Computed values

formula  symmetry  functional  remark  formation energy per atom [eV per atom]  measured
Si2CGe  Pmn21  PBE+D3  doubtful: it includes the strain energy of another functional's geometry  0.17  -
cubic Laves phase Mn2Zr  -  MACE-MPA-0 (machine-learned potential)  -  -0.24  Mn2Zr (P63/mmc): formation enthalpy = -66.6 kJ/mol, or -0.2301 eV/atom (high-temperature drop calorimetry)